Lu6FeSb2 (P-62m): calculated and measured properties

Volume: lab: 24.87 Å³/atom (diffraction) | calculated: PBEsol 23.83 Å³/atom; r2SCAN 25.06 Å³/atom; PBE 25.11 Å³/atom